Computed values

ZrFe4As2 (P42/mnm) / DFT-PBEsol / volume per atom 12.9 Å3/atom
LiCuMnS<sub>2</sub> (Fdd2, orthorhombic) / DFT-r2SCAN / largest local moment 4.05 μB / magnetization 0.00 T / min(E<sub>non</sub>-FM) − E<sub>FM</sub> -124 meV per magnetic atom
BaSrTiO4 (Cmcm) / DFT-r2SCAN / density 4.60 g/cc / cohesive energy 6.12 eV/atom
MgNiGe (F-43m, cubic) / DFT-r2SCAN / density 5.41 g/cc / E<sub>hull</sub> (compound itself excluded from the hull) 142 meV/atom / cohesive energy 3.64 eV/atom / density of states at the Fermi level 0.50 per eV per atom
Lu<sub>3</sub>Ni<sub>2</sub>CuAl<sub>3</sub> (P-62m, hexagonal) / DFT-r2SCAN / magnetic moment per atom 0.00 μB per atom
In<sub>2</sub>GeP<sub>2</sub> (Imm2, orthorhombic) / DFT-r2SCAN / theoretical band gap E<sub>g</sub> 0.77 eV
NaEuGdF6 (P3) / DFT-PBE / largest local moment 6.68 μB / magnetization 0.00 T / min(E<sub>non</sub>-FM) − E<sub>FM</sub> -13 meV per magnetic atom
Mn<sub>3</sub>V<sub>2</sub>WO<sub>9</sub> (P6<sub>3</sub>cm, hexagonal) / DFT-r2SCAN / density 6.08 g/cc / cohesive energy 5.78 eV/atom
Ba2CdSi2O7 (P-421m) / DFT-r2SCAN / volume per atom 16.2 Å3/atom
FeSc<sub>2</sub>O<sub>4</sub>(OH) (Cc, monoclinic) / DFT-r2SCAN / magnetic moment per atom 0.00 μB per atom
SrLaRh (P-3m1, trigonal) / DFT-PBE / volume per atom 38.6 Å3/atom
ZrCo<sub>5</sub> (P6/mmm, hexagonal) / DFT-PBE / largest local moment 1.54 μB / magnetization 0.97 T / magnitude of the spin polarisation of the Fermi-level density of states 73 % / min(E<sub>non</sub>-FM) − E<sub>FM</sub> 58 meV per magnetic atom
K<sub>3</sub>InP<sub>2</sub> (Ibam, orthorhombic) / DFT-HSE06 / volume per atom 31.8 Å3/atom
RbLuTiO4 (P4/nmm) / DFT-PBE / ΔE<sub>f</sub> -2.92 eV/atom
Fe2GaMoO6 (R3) / r2SCAN+U / min(E<sub>non</sub>-FM) − E<sub>FM</sub> -191 meV per magnetic atom
GdInCl6 (R-3) / DFT-r2SCAN / largest local moment 6.95 μB / magnetization 0.38 T / min(E<sub>non</sub>-FM) − E<sub>FM</sub> 0.0 meV per magnetic atom
rhombohedral potassium hexafluoroarsenate / DFT-HSE06 / magnetic moment per atom 0.00 μB per atom
NaFe<sub>2</sub>O<sub>4</sub> (P-1, triclinic) / DFT-r2SCAN / volume per atom 11.8 Å3/atom
PdTiF<sub>6</sub> (R-3, rhombohedral) / DFT-PBE / largest local moment 1.37 μB / magnetization 0.00 T / min(E<sub>non</sub>-FM) − E<sub>FM</sub> -22 meV per magnetic atom
AcPdSb (F-43m) / DFT-r2SCAN / ΔE<sub>f</sub> -1.16 eV/atom
NaSrCu<sub>2</sub>F<sub>7</sub> (C2/c, monoclinic) / DFT-r2SCAN / volume per atom 13.2 Å3/atom
LaAc<sub>3</sub>Fe<sub>4</sub>O<sub>12</sub> (R-3c, rhombohedral) / r2SCAN linear response / width of the magnon spectrum calculated by linear response 110 meV / linear-response Curie–Weiss temperature Θ<sub>CW</sub> -866 K / magnon velocity from linear response 38.5 km/s
VW<sub>2</sub>CAs (Cmcm, orthorhombic) / DFT-r2SCAN / volume per atom 13.2 Å3/atom
UMoB<sub>4</sub> (Cmmm, orthorhombic) / DFT-r2SCAN / ΔE<sub>f</sub> -0.58 eV/atom
Ba<sub>3</sub>ZnN (C2/m, monoclinic) / r2SCAN+rVV10 / ΔE<sub>f</sub> -0.42 eV/atom
vanadyl molybdate (VMoO<sub>5</sub>) (P4/n, tetragonal) / r2SCAN+U / theoretical E<sub>g</sub>^dir 1.86 eV; vs experiment: optical gap = 0.9 eV (direct allowed extrapolation, lower of two edges, photoacoustic spectroscopy)
BiSiTe<sub>3</sub> (R-3, rhombohedral) / DFT-HSE06 / theoretical band gap E<sub>g</sub> 1.29 eV; vs experiment: band gap = 0.25 eV (infrared absorption edge)
rubidium calcium fluoride (RbCaF<sub>3</sub>) (Pm-3m, cubic) / DFT-HSE06 / theoretical band gap E<sub>g</sub> 8.69 eV; vs experiment: band gap = 10.9 eV
GdAuZn<sub>2</sub> (Fm-3m, cubic) / DFT-r2SCAN / density 11.09 g/cc / E<sub>hull</sub> (compound itself excluded from the hull) 111 meV/atom / cohesive energy 3.05 eV/atom / density of states at the Fermi level 0.26 per eV per atom
WRe<sub>2</sub>Al (Fm-3m, cubic) / DFT-r2SCAN / density 16.41 g/cc / E<sub>hull</sub> (compound itself excluded from the hull) 46 meV/atom / cohesive energy 6.84 eV/atom / density of states at the Fermi level 0.46 per eV per atom
Na<sub>2</sub>AuSb (Cmcm, orthorhombic) / DFT-HSE06 / theoretical E<sub>g</sub>^dir 0.72 eV / density 5.80 g/cc / E<sub>hull</sub> (compound itself excluded from the hull) -68 meV/atom
hexagonal sodium bismuthide (P6<sub>3</sub>/mmc, hexagonal) / r2SCAN+rVV10 / theoretical band gap E<sub>g</sub> 0.28 eV; vs experiment: Na3Bi (monolayer (single triple layer), (001) oriented, P63/mmc): band gap = 0.44 eV (monolayer, film, 5 K, scanning tunnelling spectroscopy)